C4H10O (P1): theory against experiment

Volume: calculated: LDA 6.566 Å³/atom; r2SCAN+D3(BJ) 7.223 Å³/atom; vdW-DF3-opt1 7.139 Å³/atom; r2SCAN+rVV10 7.35 Å³/atom; HSE06+D3(BJ) 7.752 Å³/atom; SevenNet-0+D3(BJ) (machine-learned potential) 7.808 Å³/atom; SevenNet-l3i5+D3(BJ) (machine-learned potential) 7.567 Å³/atom | lab: 7.99 Å³/atom (110 K, diffraction)